1. EuGe2-type CaSi$_{2}$: PBEsol phonon contribution to the basal-plane electrical resistivity at 300 K 18.36 micro-ohm cm, phonon-induced electrical resistivity in the c direction at 300 K 32.95 micro-ohm cm, EPC constant λ 0.224, 300 K electron mean free path 16.04 nm; vs lab value: CaSi2 (6-layer polytype, R-3m): resistivity 56 μΩ cm (single crystal, 295 K), resistivity 63 μΩ cm (single crystal, 295 K)
2. TaNbMoC2 [R3m], on the lattice of TaVMoC2: PBEsol phonon contribution to the basal-plane electrical resistivity at 300 K 18.41 micro-ohm cm, phonon-induced electrical resistivity in the c direction at 300 K 12.56 micro-ohm cm, EPC constant λ 0.585, 300 K electron mean free path 5.604 nm
3. HfSi$_{2}$Ti [P4/mmm]: PBEsol phonon contribution to the basal-plane electrical resistivity at 300 K 56.90 micro-ohm cm, phonon-induced electrical resistivity in the c direction at 300 K 53.21 micro-ohm cm, EPC constant λ 0.301, 300 K electron mean free path 8.445 nm
4. Pt$_{3}$Zr [P6$_{3}$/mmc]: PBEsol (remark: doubtful) phonon contribution to the basal-plane electrical resistivity at 300 K 23.46 micro-ohm cm, phonon-induced electrical resistivity in the c direction at 300 K 17.44 micro-ohm cm, EPC constant λ 0.100, 300 K electron mean free path 59.39 nm
5. NiAs-type NiSb: r2SCAN phonon contribution to the basal-plane electrical resistivity at 300 K 7.742 micro-ohm cm, phonon-induced electrical resistivity in the c direction at 300 K 10.05 micro-ohm cm, EPC constant λ 0.278, 300 K electron mean free path 12.85 nm
6. AlCu [P3m1]: PBEsol phonon contribution to the basal-plane electrical resistivity at 300 K 7.913 micro-ohm cm, phonon-induced electrical resistivity in the c direction at 300 K 8.181 micro-ohm cm, EPC constant λ 0.380, 300 K electron mean free path 14.70 nm; vs lab value: AlCu (C2/m): resistivity 11.4 μΩ cm
7. Nb$_{2}$Si [P-3m1]: PBEsol phonon contribution to the basal-plane electrical resistivity at 300 K 15.34 micro-ohm cm, phonon-induced electrical resistivity in the c direction at 300 K 21.02 micro-ohm cm, EPC constant λ 0.493, 300 K electron mean free path 7.151 nm
8. AgLi [I4$_{1}$/amd], on the lattice of AgAl: PBEsol phonon contribution to the basal-plane electrical resistivity at 300 K 8.343 micro-ohm cm, phonon-induced electrical resistivity in the c direction at 300 K 5.101 micro-ohm cm, EPC constant λ 0.274, 300 K electron mean free path 16.54 nm
9. L10 PdZn [P4/mmm]: PBEsol phonon contribution to the basal-plane electrical resistivity at 300 K 4.821 micro-ohm cm, phonon-induced electrical resistivity in the c direction at 300 K 2.643 micro-ohm cm, EPC constant λ 0.166, 300 K electron mean free path 31.54 nm
10. CNbOV [P3m1]: r2SCAN phonon contribution to the basal-plane electrical resistivity at 300 K 21.72 micro-ohm cm, phonon-induced electrical resistivity in the c direction at 300 K 54.62 micro-ohm cm, EPC constant λ 0.304, 300 K electron mean free path 7.030 nm
11. Mo$_{2}$Ta [P-3m1], on the lattice of WMo2: PBEsol phonon contribution to the basal-plane electrical resistivity at 300 K 4.005 micro-ohm cm, phonon-induced electrical resistivity in the c direction at 300 K 3.788 micro-ohm cm, EPC constant λ 0.243, 300 K electron mean free path 19.22 nm
12. MoNTi [P3m1]: r2SCAN phonon contribution to the basal-plane electrical resistivity at 300 K 21.14 micro-ohm cm, phonon-induced electrical resistivity in the c direction at 300 K 17.30 micro-ohm cm, EPC constant λ 0.459, 300 K electron mean free path 5.870 nm
13. delta-NTi, +2.4% uniaxial strain along [111]: r2SCAN phonon contribution to the basal-plane electrical resistivity at 300 K 17.81 micro-ohm cm, phonon-induced electrical resistivity in the c direction at 300 K 18.93 micro-ohm cm, EPC constant λ 0.790, 300 K electron mean free path 3.479 nm; vs lab value: unstrained NTi (Fm-3m): resistivity 22 μΩ cm (298 K); unstrained NTi (face-centred cubic, Fm-3m): resistivity 25 μΩ cm (298 K)
14. hcp Y [P6$_{3}$/mmc], at 3 GPa: PBEsol phonon contribution to the basal-plane electrical resistivity at 300 K 72.67 micro-ohm cm, phonon-induced electrical resistivity in the c direction at 300 K 34.66 micro-ohm cm, EPC constant λ 0.833, 300 K electron mean free path 1.877 nm; vs lab value: Y (hexagonal, P63/mmc) at ambient pressure: resistivity 72 μΩ cm (in the basal plane); Y (α, P63/mmc) at ambient pressure: electron–phonon coupling constant 0.3; Y (α, hcp, P63/mmc) at ambient pressure: resistivity 35 μΩ cm (along c, 298 K)
15. rock-salt ScS [Fm-3m], +3% biaxial strain in the (111) plane: PBEsol (remark: doubtful) phonon contribution to the basal-plane electrical resistivity at 300 K 36.11 micro-ohm cm, phonon-induced electrical resistivity in the c direction at 300 K 33.47 micro-ohm cm, EPC constant λ 0.903, 300 K electron mean free path 2.658 nm; vs lab value: unstrained ScS (Fm-3m): resistivity 20 μΩ cm (300 K); unstrained ScS (rocksalt, Fm-3m): electron–phonon coupling constant 0.61 (ceramic, by McMillan's formula, specific heat with McMillan formula)
16. AlCNb$_{2}$ MAX phase, +1.2% uniaxial strain along [0001]: PBEsol phonon contribution to the basal-plane electrical resistivity at 300 K 11.93 micro-ohm cm, phonon-induced electrical resistivity in the c direction at 300 K 57.08 micro-ohm cm, EPC constant λ 0.340, 300 K electron mean free path 8.726 nm; vs lab value: unstrained AlCNb2 (P63/mmc): resistivity 29 μΩ cm (300 K), resistivity 39 μΩ cm (295 K)
17. AuCu3-type YIn3 [Pm-3m], -4.5% biaxial strain in the (001) plane: PBEsol phonon contribution to the basal-plane electrical resistivity at 300 K 11.47 micro-ohm cm, phonon-induced electrical resistivity in the c direction at 300 K 14.95 micro-ohm cm, 300 K electron mean free path 10.16 nm; vs lab value: unstrained YIn3 (Pm-3m): resistivity 8 μΩ cm (single crystal, 295 K, four-wire resistance)
18. hexagonal WC [P-6m2]: PBEsol phonon contribution to the basal-plane electrical resistivity at 300 K 11.08 micro-ohm cm, phonon-induced electrical resistivity in the c direction at 300 K 11.22 micro-ohm cm, EPC constant λ 0.155, 300 K electron mean free path 25.13 nm; vs lab value: resistivity 19.2 μΩ cm (printed as conductivity), resistivity 19.2 μΩ cm (WC type)
19. phi-AgIn$_{2}$ [I4/mcm]: PBEsol phonon contribution to the basal-plane electrical resistivity at 300 K 9.777 micro-ohm cm, phonon-induced electrical resistivity in the c direction at 300 K 11.38 micro-ohm cm, EPC constant λ 0.619, 300 K electron mean free path 9.787 nm
20. Ti2RuAl [P4/mmm], on the lattice of Ti2RuCu: PBEsol phonon contribution to the basal-plane electrical resistivity at 300 K 37.84 micro-ohm cm, phonon-induced electrical resistivity in the c direction at 300 K 71.17 micro-ohm cm, EPC constant λ 0.569, 300 K electron mean free path 2.863 nm
21. rock-salt CTi, -0.8% biaxial strain in the (001) plane: r2SCAN phonon contribution to the basal-plane electrical resistivity at 300 K 10.96 micro-ohm cm, phonon-induced electrical resistivity in the c direction at 300 K 11.61 micro-ohm cm, EPC constant λ 0.200, 300 K electron mean free path 24.32 nm; vs lab value: unstrained CTi (NaCl type, Fm-3m): resistivity 52 μΩ cm (298 K); unstrained CTi (cubic, Fm-3m): resistivity 52.5 μΩ cm
22. Y2C [R-3m], +4.5% biaxial strain in the (0001) plane: PBEsol (remark: doubtful) phonon contribution to the basal-plane electrical resistivity at 300 K 68.20 micro-ohm cm, phonon-induced electrical resistivity in the c direction at 300 K 206.6 micro-ohm cm, EPC constant λ 0.326, 300 K electron mean free path 2.612 nm; vs lab value: unstrained Y2C (R-3m): resistivity 446 μΩ cm (293 K), resistivity 217 μΩ cm (polycrystal, 300 K)
23. fluorite-type PtSn$_{2}$ [Fm-3m], -1.5% uniaxial strain along [111]: PBEsol phonon contribution to the basal-plane electrical resistivity at 300 K 11.50 micro-ohm cm, phonon-induced electrical resistivity in the c direction at 300 K 11.76 micro-ohm cm, EPC constant λ 0.338, 300 K electron mean free path 13.57 nm
24. face-centered cubic Ti, +1.6% biaxial strain in the (111) plane, other dimensions held: PBEsol phonon contribution to the basal-plane electrical resistivity at 300 K 39.56 micro-ohm cm, phonon-induced electrical resistivity in the c direction at 300 K 40.23 micro-ohm cm, EPC constant λ 1.206, 300 K electron mean free path 1.553 nm; vs lab value: unstrained Ti (P63/mmc): electron–phonon coupling constant 0.38 (empirical, from tunnelling, Tc and specific heat); unstrained Ti (hexagonal, P63/mmc): resistivity 48 μΩ cm (single crystal, along c, 298 K); unstrained Ti (α, hexagonal close-packed, P63/mmc): resistivity 45.35 μΩ cm (single crystal, in the basal plane, 298 K)